DFT results

At the LDA level, In3GaTe4 (space group P3m1) (-1% biaxial strain in the (0001) plane) shows a cell volume per atom of 32.7 A^3/atom.

Experiment gives InP (F-43m) a volume of 25.41 Å³/atom (diffraction). At the r²SCAN level, InP (indium phosphide) shows a cell volume per atom of 25.7 A^3/atom.

According to PET-MAD-S 1.6 (machine-learned potential), Pb4SSeTe2 (space group Pmm2, no. 25) (biaxially strained by +0.8% in the (001) plane) has a cell volume per atom of 32.0 A^3/atom.

According to PBEsol, AlInAsSb (space group Pmm2) has a cell volume per atom of 28.5 A^3/atom.